At the r2SCAN+rVV10 level, a 2D slab of La$_2$GeBr$_2$ (#166) (1 layer) shows a theoretical energy gap of 0.6 eV.
At the DFT-PBEsol level, a (001)-cut slab of Ru$_2$Al$_3$ (about 14 Å thick) shows a vacuum work function of 3.3 eV.
At the PBE0@PBE level, a sheet of 2H-SnS2 (P-3m1) (1 layer) shows an electron affinity of 4.6 eV. When SnS2 (P-3m1) is measured, the electron affinity is 4.24 eV.
At the HSE06@PBE level, Si$_3$GeSn$_2$ (#44) shows a theoretical energy gap of 0.7 eV.
At the DFT-PBE level, cubic SrSnO3 (Pm-3m) shows a unit cell dimension a of 4.101 angstrom, a volumetric mass density of 6.123 g/cm³, an average nearest-neighbor distance of 2.220 angstrom and an average bond length from Sn to its 6 closest atoms of 2.051 angstrom. Measurements on SrSnO3 (perovskite, Pnma) find a density of 6.434 g/cm³ (from unit-cell volume).
According to DFT-r2SCAN, SnSi$_3$ (#42) has a G$_H$ of 40.48 GPa, a modulus of elasticity (Hill average) of 102.2 GPa, a ν$_H$ of 0.262, a longitudinal sound speed in the polycrystalline material of 6.067 km/s, a v$_t$ (polycrystal) of 3.446 km/s and a Debye characteristic temperature from elastic data of 391.6 K.
According to DFT-PBE, a Ge$_{B}$ center in InBP$_2$ (#115) (1 in 8) has a substitutional energy of -0.1 eV.
According to r2SCAN+D3(BJ), a neutral V$_{Te}$ center (site 1 of 4) in Al$_2$Te$_3$ (aluminum telluride) (#146) (30-atom cell) has a theoretical largest energy gap near the Fermi level of 0.958 eV and a theoretical energy gap between occupied and unoccupied states of 0.958 eV. Experimentally, undoped Al2Te3 (phase not stated) has a band gap of 2.4 eV.
At the PBE+D3(BJ) level, a 2D slab of In$_4$Se$_3$S (#6) (2 layers) shows an average electron effective mass of 0.17 m_e.
According to DFT-PBE, Ta$_3$NbO$_{10}$ (#8) (remark: doubtful: it includes the strain energy of another functional's geometry) has an excess enthalpy over a mechanical mixture of Cmmm Ta$_2$O$_5$ and Cmmm Nb$_2$O$_5$ of -0.394 meV/atom.
According to r2SCAN+D3(BJ), In$_3$GaSe$_3$S (#156) has a theoretical largest energy gap near the Fermi level of 0.921 eV and a theoretical energy gap between occupied and unoccupied states of 0.921 eV.
At the PW91 level, the W$_3$MoSi$_8$(010) surface (#65) (3.9 Å film) (remark: doubtful: it includes the strain energy of another functional's geometry) shows a surface energy of 2.3 J/m^2.
At the DFT-PBE level, a neutral Zr-on-Sn antisite in Zr3Sn (Fm-3m) (32-atom cell) shows a density of states within about 0.4 eV of the Fermi energy of 1.277 states/eV per atom.
According to DFT-PBE, a Sb$_{Te}$ center in a sheet of InTe (indium monotelluride) (1 in 18) (remark: doubtful: the moment doesn't fit the electron count, so bands are partly filled on this k-mesh) has a total magnetic moment per cell of 0.505 μB and a maximum local spin moment of 0.072 μB.
At the BLYP level, the NbCd$_3$(111) surface (#221) (9.8 Å film) (remark: doubtful: it includes the strain energy of another functional's geometry) shows a surface energy of 0.9 J/m^2.
According to DFT-PBEsol, the (11-20) surface of Cd2Zn3S4Se (R3m) (7.9 Å film) has a surface energy of 0.4 J/m^2.
According to PET-MAD-S 1.6 (machine-learned potential), yellow-phase cesium lead iodide has a cell volume per atom of 46 Å3/atom. As measured, CsPbI3 (Pnma) has a volume of 44.39 Å³/atom (293 K, diffraction).
At the DFT-r2SCAN level, a neutral V$_{Mg}$ center (site 1 of 7) in LiMg$_{14}$Zr (#38) (32-atom cell) shows a density of states within about 0.4 eV of the Fermi energy of 0.459 states/eV per atom.
At the DFT-PBEsol level, the SrCu$_2$Ge$_2$(100) surface (#139) (6.3 Å film) shows a vacuum work function of 3.9 eV.
According to DFT-PBE, a Zr$_{Hf}$ center in HfWN$_2$ (#187) (25% Zr) has a density of states within about 0.4 eV of the Fermi energy of 0.177 states/eV per atom.
At the DFT-PBEsol level, the CsCl-type iron rhodium(110) surface (8.4 Å film) shows a vacuum work function of 4.9 eV.
According to PBEsol+D3, the zincblende gallium nitride(110) surface (#216) (4.8 Å film) (remark: doubtful: it includes the strain energy of another functional's geometry) has a surface energy of 2.4 J/m^2.
At the PET-OMat-S (machine-learned potential) level, a neutral P$_{As}$ center (next to 2 Al and 2 In) in InAl$_6$P$_5$As$_2$ (#44) (28-atom cell, from the pure elements) shows an E$_f$ of -0.2 eV.
According to PBE0, K$_9$Te$_3$H$_2$F (#164) has a theoretical energy gap of 4.6 eV.
According to PBE+D3(BJ), a neutral W vacancy in NbWS4 (Pmmn) (24-atom cell, from the pure elements) has an E$_f$ of 5.4 eV.
According to DFT-PBE, the Mg$_3$Au(0001) surface (#194) (8.5 Å film) has a surface energy of 0.8 J/m^2.
According to PBEsol+D3, a neutral P vacancy in alpha-Sr3P2O8 (R-3m) (52-atom cell, from the pure elements) (remark: doubtful: it includes the strain energy of another functional's geometry) has an E$_f$ of 12.5 eV.
At the DFT (LDA) level, a neutral Ga$_{i}$ center in GaAl$_4$As$_5$ (#44) (30-atom cell, from the pure elements) shows an E$_f$ of 2.8 eV.
According to DFT-PBE, Ga$_3$Al$_2$As$_2$P$_3$ (#8) (remark: doubtful: the cell isn't fully relaxed) has an average electron effective mass of 0.10 m_e.
At the SevenNet-0 (machine-learned potential) level, the B1 lead selenide(001) surface (9.2 Å film) shows a surface energy of 0.2 J/m^2.
According to AM05, the fluorite-type cobalt disilicide(111) surface (#225) (18.4 Å film) has a density of states within about 0.2 eV of the Fermi energy of 0.475 states/eV per atom.
According to PBE+D3(BJ), a sheet of Bi2Sb2As3Br3 (Cm) (2 layers) has an average nearest-neighbor distance of 2.715 angstrom, a thickness d from the bottommost to the topmost atom of 18.51 angstrom and an average spacing between neighboring layers of 9.561 angstrom.